- (010)-oriented Ta$_2$Co$_3$Cu$_3$ surface (Cm), 5.4 Å thick layer: PET-OMat-S (machine-learned potential) surface formation energy 2.35 J m-2
- TaTi$_3$Co$_{12}$ (Immm): DFT-r2SCAN (remark: doubtful) density of states within about 0.4 eV of the Fermi energy 0.790 states/eV per atom, spin polarization ratio near the Fermi energy -66.03 %, maximum site-projected spin moment 1.575 μ_B, mixing energy relative to TiCo$_3$ and TaCo$_3$ in the I4/mmm structure 0.860 meV/atom
- MgZn5S2Se4 (Cm), neutral Zn vacancy (site 3 of 5), 24-atom cell, from the pure elements: DFT-PBEsol (remark: doubtful) E$_f$ 3.84 eV
- δ-GaSe (P63mc), Pb substituting for Ga (site 2 of 4), 1 in 24: HSE06+D3(BJ) (remark: doubtful) theoretical largest eigenvalue gap in the neighborhood of the Fermi level 0.385 eV, total magnetization of the cell 1 μ_B; vs expt.: GaSe (P63mc): band gap 3.5 eV (film, 1 layer, 77 K, scanning tunnelling spectroscopy)
- LaPd6Si4 (P-6m2), Ge substituting for Si (9-fold site), 1 in 12: PET-OMat-S (machine-learned potential) substitution energy E$_{sub}$ 0.49 eV
- Ti$_3$WAl$_2$C$_2$ (P3m1): DFT-PBEsol (remark: without LO-TO splitting) ω$_{max}$(Γ) 700 cm⁻¹
- InSnSe$_3$, Sn$_{\mathrm{Se}}^{×}$ in a sheet, 30-atom supercell, elemental reference states: DFT-HSE06 (remark: doubtful: it includes the strain energy of another functional's geometry) E$_f$ 0.72 eV
- (010)-oriented BaCaCdAsBi surface (Cmc2$_1$), 9.3 Å thick layer: DFT-HSE06 electron affinity χ 1.96 eV
- (110)-oriented TiVC surface (I4$_1$md), 8.5 Å thick layer: DFT-HSE06 (remark: doubtful: it includes the strain energy of another functional's geometry) surface formation energy 2.20 J m-2
- Hf2Nb2Zn (I4/mmm): vdW-DF2 (remark: doubtful: it includes the strain energy of another functional's geometry) enthalpy of formation -0.09 eV atom⁻¹
- YSc$_5$InN$_7$ (R3m), Mn$_{\mathrm{Sc}}$ (site 2 of 5), substituted fraction x = 1/15: DFT-PBEsol (remark: doubtful) substitution energy E$_{sub}$ 4.15 eV
- CsNi$_2$F$_6$ (I4$_1$/amd): DFT-PBEsol density of states within about 0.4 eV of the Fermi energy 0.342 states/eV per atom, spin polarization ratio near the Fermi energy 17.87 %, maximum site-projected spin moment 1.243 μ_B
- PtAgBi$_2$O$_6$ (R3): optB86b-vdW density of states within about 0.4 eV of the Fermi energy 0.313 states/eV per atom
- (001)-oriented Ca$_3$FeN$_3$ surface (Cmcm), 5.0 Å thick layer: PBEsol+SOC surface formation energy 0.86 J m-2
- Hf$_3$Co$_3$Ga (Cmcm), V$_{\mathrm{Hf}}^{×}$ (6-fold site), 42-site supercell: HISS density of states within about 0.4 eV of the Fermi energy 0.442 states/eV per atom
- SrAc$_2$S$_2$H$_4$ (I4/mmm): DFT-PBEsol (remark: without LO-TO splitting) ω$_{max}$(Γ) 1004 cm⁻¹
- Sr$_6$ZnBi$_2$ (P$\bar{6}$2m): MACE-MPA-0 (machine-learned potential) enthalpy of formation -0.55 eV atom⁻¹
- Y$_3$Sc$_2$Sb$_3$ (P6$_3$/mcm): DFT-r2SCAN a 8.778 angstrom, c 6.133 angstrom
- Hf$_5$TiN$_6$ (R32): rev-vdW-DF2 density of states within about 0.4 eV of the Fermi energy 0.278 states/eV per atom
- (100)-oriented NaO$_2$Cl surface (C2/c), 11.6 Å thick layer: HSE12 (remark: doubtful: it includes the strain energy of another functional's geometry) surface formation energy 0.15 J m-2
- Bi$_6$Se$_2$S$_4$Te$_3$ (Cm): HSE06+D3 mean nearest-neighbour (NN) distance of selenium for a coordination number of 3 2.948 angstrom, mean nearest-neighbour (NN) distance of sulfur for a coordination number of 3 2.859 angstrom
- Ti$_8$Ru$_3$Pd (P4/mmm), V$_{\mathrm{Ru}}^{×}$ (site 2 of 2), 48-site supercell: r2SCAN+SOC density of states within about 0.4 eV of the Fermi energy 0.865 states/eV per atom
- MgFe$_6$Ge$_4$ (R$\bar{3}$m): DFT-PBEsol (remark: without LO-TO splitting) ω$_{max}$(Γ) 346 cm⁻¹
- PdAg3, (100) film, about 12 Å thick ({0001} on the underlying hexagonal axes), with Zn for the outermost Ag: DFT-PBEsol density of states within about 0.2 eV of the Fermi energy 0.378 states/eV per atom
- BaIn$_2$O$_4$ (R$\bar{3}$m): MACE-MPA-0 (machine-learned potential) volume 17.8 Å³/atom; vs expt.: BaIn2O4 (P21/c): volume 14.68 Å³/atom (diffraction)
- In$_6$GaPAs$_6$ (Imm2), Mg$_{\mathrm{In}}$ (site 4 of 6), substituted fraction x = 1/12: DFT-r2SCAN substitution energy E$_{sub}$ 0.22 eV
- BaIrIn$_2$ (Cmcm): HSEsol+SOC theoretical energy band gap 0.00 eV
- CaLa$_2$Ag$_2$Al$_7$ (R3m): DFT-PBEsol volume 20.4 Å³/atom
- Zn$_6$Se$_5$Te (P31m), V$_{\mathrm{Zn}}^{×}$ (site 2 of 3), 36-site supercell: mTASK theoretical largest eigenvalue gap in the neighborhood of the Fermi level 3.002 eV, theoretical ε(lowest unoccupied) − ε(highest occupied) 0.000 eV
- HfZr2PtTe8 (P3m1), Sb substituting for Te (site 3 of 8), 1 in 32: r2SCAN+D3(BJ) substitution energy E$_{sub}$ 1.42 eV
- In$_3$Al$_5$P$_6$As$_2$ (Pm), Pb$_{\mathrm{In}}$ (site 2 of 3), substituted fraction x = 1/6: DFT-HSE06 theoretical largest eigenvalue gap in the neighborhood of the Fermi level 0.676 eV, theoretical ε(lowest unoccupied) − ε(highest occupied) 0.000 eV
- (100)-oriented Sr$_4$Au$_2$N surface (I4/mmm), 12.6 Å thick layer: rev-vdW-DF2 E$_{vac}$ − E$_F$ 2.61 eV